PET-OMat-S (machine-learned potential) gives MoNi3Cu4 [P-4m2] a mean atomic volume of 11.9 Å^3/atom. DFT (PBEsol) predicts that GaAlN2 [Cm] has a mean atomic volume of 10.9 Å^3/atom. DFT (r2SCAN) predicts that Ca2Ni6Cu3Ag [Imm2] (+1.5% uniaxial strain along [001]) has a mean atomic volume of 14.4 Å^3/atom. DFT (PBEsol) gives Ca2MnO3 [Immm] (+2.4% uniaxial strain along [010]) a mean atomic volume of 12.6 Å^3/atom. SevenNet-0 (machine-learned potential) gives TiO2(B) [C2/m] a mean atomic volume of 12.2 Å^3/atom. Experiment gives TiO2 (P42/mnm) a volume of 10.39 Å³/atom (diffraction). hybrid DFT (HSE06) predicts that Co5Ge [P-3m1] (external pressure of 10 GPa) has a mean atomic volume of 11.3 Å^3/atom. DFT (r2SCAN) predicts that tetragonal CaTiO3 (uniaxial strain ε = +0.75% along [110]) has a mean atomic volume of 11.2 Å^3/atom. In experiments on unstrained CaTiO3 (I4/mcm), the volume is 11.76 Å³/atom (298 K, diffraction). DFT (PBEsol) predicts that Fe7GaN2 [P4/mmm] has a mean atomic volume of 10.1 Å^3/atom. DFT (LDA) gives HfMn2As2 [I4/mmm] a mean atomic volume of 14.3 Å^3/atom. HSE06+D3 gives AlNbF8 [Amm2] (remark: doubtful: two programs disagree under rev-vdW-DF2) a mean atomic volume of 14.0 Å^3/atom. PET-OMAD-S (machine-learned potential) gives AgSnTlS3 [Cmcm] ((001)-plane biaxial strain: +0.8%) a mean atomic volume of 23.0 Å^3/atom. r2SCAN+rVV10 gives Co3Pd2 [P4/mmm] a mean atomic volume of 12.5 Å^3/atom. DFT (r2SCAN) gives HfSi5C3Ge3 [P3m1] a mean atomic volume of 15.2 Å^3/atom. DFT (r2SCAN) predicts that Ba3SrMg4 [P4/mmm] has a mean atomic volume of 40.5 Å^3/atom. DFT (r2SCAN) gives Zr8Co3Cu [C222] ((010)-plane biaxial strain: +0.5%) a mean atomic volume of 18.5 Å^3/atom. MACE-MPA-0 (machine-learned potential) gives Ni2B [P63/mmc] a mean atomic volume of 9.2 Å^3/atom. When Ni2B (I4/mcm) is measured, the volume is 8.82 Å³/atom (diffraction).